DFT results

formula & space group & system & method & remark & calculated bandgap [eV] & lab value \\
\hline
Mo2S3Se & P3m1 & at 1.5 GPa & GFN1-xTB (tight binding) & doubtful: it relaxed to a cell whose proportions differ from the given one's by over 8% & 0.83 & Mo2S3Se (alloy, P63/mmc): optical gap 1.79 eV (1 layer, photoluminescence) \\
GeTiO3 & R-3 & - & GGA-PBE & - & 1.14 & - \\